Simulation summary

orthorhombic Ag₂CrO₄
functional: HSE06+D3
remark: D3 may have made this false
calculated E_gap: 2.78 eV
lab value: band gap 1.69 eV (orthorhombic, powder, 300 K, UV-vis diffuse reflectance)